compound  symmetry  system  functional  result  experiment
rhombohedral Sr2SeI2  R-3m  at the lattice parameters of Sr2TeI2  LDA  incompressibility 10 GPa  -
rhombohedral Mg4Au3Sn  R-3m  -  WC  theoretical E_gap 0.00 eV  -
Li2In2Te3S  C2  -  PET-OMAD-S (machine-learned potential)  lowest optical phonon frequency at Γ (imaginary shown as negative) 48.51 cm^-1  -
C18H12N2Te2  C2  -  rVV10  average electron effective mass 1.12 m0  -
monoclinic Ca3V2O8  C2/m  -  PBEsol+U  theoretical direct gap Eg,dir 3.828 eV  Ca3V2O8 (R3c): optical gap = 3.5 eV (fundamental absorption boundary, optical absorption)
monoclinic K2ZrTiO6  Cm  uniaxially strained by +0.8% along [100]  PET-OMAD-S (machine-learned potential)  total energy per atom referenced to zero strain 0.253 meV/atom; σ (uniaxial, tension positive) 0.772 GPa  -
Cd4S2SeTe  P3m1  -  LDA  formation energy from the elements -0.53 eV/atom  -
theta-Ni2Si  P63/mmc  -  PET-OMat-S (machine-learned potential)  V/N 10.9 Å3/atom  volume = 10.22 Å³/atom (diffraction)